First-principles data

Experimentally, unstrained NiFe (alloy, Fm-3m) has an ordered moment of 2.6 μB (for Fe, neutron diffuse scattering). When L10 NiFe (space group P4/mmm) (+4.5% shear strain between [001] and [110]) is calculated with HSE06 hybrid DFT, the average DOS within approximately ±0.2 eV of the Fermi level is 0.439 states/eV per atom, the near-E_F spin polarization is -55.55 % and the largest local magnetic moment (spin contribution) is 3.157 μB.
We ran MACE-MPA-0 (machine-learned potential) on chalcopyrite CuAlS2 (-2% biaxial strain in the (110) plane) and found that its E_strained − E_unstrained is 6.632 meV atom⁻¹ and its avg. in-plane stress (+ = tension) is -2.831 GPa.
We ran LDA (VWN) on ScHfCu4Ga2 (space group No. 123) and found that its average DOS within approximately ±0.2 eV of the Fermi level is 0.628 states/eV per atom.
When RuCoNi2Si8 (space group No. 166) (-3% uniaxial strain along [1-100], other dimensions held) is calculated with GGA-PBEsol, the mean nearest-neighbour (NN) spacing is 2.292 angstrom, the shortest Ni nearest-neighbour distance is 2.289 angstrom and the longest Ni bond length in the first coordination shell is 2.330 angstrom.